When a free-standing 2D crystal of MoReTe4 is calculated with PBEsol, the density of states within about 0.2 eV of the Fermi level is 0.374 states/eV per atom.
We ran mBJ on grattarolaite (Fe3PO7) [R3m] (+2.4% biaxial strain in the (0001) plane) (remark: not the ground state) and found that its largest spin moment on one atom is 4.181 μB. As measured, unstrained Fe3PO7 (rhombohedral, non-centrosymmetric, R3m) has an ordered moment of 4.3 μB (powder, for Fe).
When Cd3H4O5 [P-3m1] is calculated with r²SCAN+D4, the energy of formation is -1.19 eV per atom.
When GaSc6N7 [Immm] is calculated with SevenNet-0+D3(BJ) (machine-learned potential), the volume is 10.9 Å³ per atom.
When Na6LiAuS4 [C2/m] is calculated with PET-MAD-S 1.6 (machine-learned potential), the volume is 22.7 Å³ per atom.
We ran PBEsol on HfTi4Nb2N7 [R3m] (on the lattice of HfTi4V2N7) and found that its computed band gap is 0.00 eV.
We ran MACE-MPA-0 (machine-learned potential) on Fe3O5 [Amm2] (remark: doubtful; without LO-TO splitting) and found that its top optical phonon is 511 cm⁻¹.
When YSc2In3N6 [C2] is calculated with PBEsol, the computed smallest direct gap is 1.661 eV.
We ran PBE on rock-salt CaS [Fm-3m] (+1% [001] uniaxial strain) (remark: without LO-TO splitting) and found that its top optical phonon is 219 cm⁻¹. Experiment gives unstrained CaS (Fm-3m) a highest zone-centre phonon of 232 cm⁻¹ (infrared spectroscopy).
We ran WC on ZrWTi2C4 [R-3m] and found that its density of states within about 0.2 eV of the Fermi level is 0.279 states/eV per atom.
We ran PBEsol on GeZr2NbO8 [P-4m2] (remark: doubtful) and found that its density of states within about 0.4 eV of the Fermi level is 0.211 states/eV per atom.
We ran PET-OMat-S (machine-learned potential) on thortveitite-type In2Ge2O7 [C2/m] (+1% uniaxial strain along [001]) and found that its energy relative to the unstrained cell is 0.528 meV/atom and its uniaxial stress, positive in tension is 1.283 GPa.
When Al2In4P5Sb [Cm] is calculated with GFN1-xTB (tight binding), the lowest optical phonon at the zone centre (negative if imaginary) is -37.03 cm⁻¹.
When BaAgF3 [Pm-3m] is calculated with WC (remark: doubtful: the gap is so narrow that the bands may be crossed or inverted), the computed band gap is 0.09 eV.
When a sheet of CoCl2 (+4% uniaxial strain along a shortest lattice vector, other dimensions held) is calculated with r²SCAN, the ionization potential is 7.07 eV.
We ran r²SCAN on Ga2BP3 [P3m1] and found that its hole mass (harmonic mean over directions) is 0.246 m_e.
We ran MACE-MPA-0+D3(BJ) (machine-learned potential) on TiHf3S8 [P-4m2] (remark: without LO-TO splitting) and found that its top optical phonon is 355 cm⁻¹.
We ran PET-OMAD-S (machine-learned potential) on WNb2TaP4 [R3m] and found that its bulk modulus is 177 GPa.
When GaScY2N4 [R-3m] (-3% [1-100] uniaxial strain) is calculated with r²SCAN (remark: doubtful), the mean electron mass is 0.39 electron masses.
When Pt5Pd [P-6m2] is calculated with EAM (force field), the lowest optical phonon at the zone centre (negative if imaginary) is 30.89 cm⁻¹.
When L12 Rh3Hf is calculated with LDA, the volume is 14.4 Å³ per atom. Experiment gives Rh3Hf (Pm-3m) a volume of 14.96 Å³/atom (diffraction).
When β-Ge3N4 ((0001)-plane biaxial strain: +1%) is calculated with PBE (remark: doubtful), the energy relative to the unstrained cell is 2.738 meV/atom.
We ran PBEsol on TiN (at the lattice parameters of HfN) and found that its density of states within about 0.2 eV of the Fermi level is 0.545 states/eV per atom, its mean Fermi velocity is 5.797 10⁵ m/s, its shear modulus (Hill average) is 102.1 GPa, its Young's modulus (Hill average) is 233.3 GPa, its elastic constant C11 is 199.3 GPa and its elastic constant C12 is 63.46 GPa. Measurements on unstrained TiN (Fm-3m) find a shear modulus of 173 GPa (Brillouin scattering) and a Young's modulus of 350 GPa. Measurements on unstrained TiN (cubic, Fm-3m) find a C11 of 631 GPa and a C12 of 165 GPa.
We ran WC on Cd2SSe [C2/m] ((100)-plane biaxial strain: +1.5%) and found that its energy relative to the unstrained cell is 3.052 meV/atom and its mean in-plane stress, positive in tension is 1.597 GPa.
We ran PBE on YKF4 [R-3m] (remark: doubtful: it includes the strain energy of another functional's geometry) and found that its energy of formation is -3.70 eV per atom.
We ran PBEsol on TaNb2WRu2 [P4mm] (-0.75% biaxial strain in the (110) plane) and found that its volume is 15.7 Å³ per atom.
When TaWN2 [P3m1] (+2% uniaxial strain along [0001]) is calculated with r²SCAN, the volume is 12.5 Å³ per atom.
When a free-standing 2D crystal of Bi2Se2Te is calculated with PBE, the computed smallest direct gap is 1.183 eV.
We ran MACE-MPA-0 (machine-learned potential) on NbTaCrC3 [P3m1] and found that its energy of formation is -0.36 eV per atom.
We ran HSEsol on ZnHgSTe [R3m] and found that its computed band gap is 0.56 eV.
We ran PBE+D3(BJ) on Pd2VTe4Se2 [P3m1] and found that its energy of formation is -0.28 eV per atom.
When In4Sb3P [P-43m] (at the lattice parameters of In4As3P) is calculated with PBE, the computed smallest direct gap is 0.223 eV.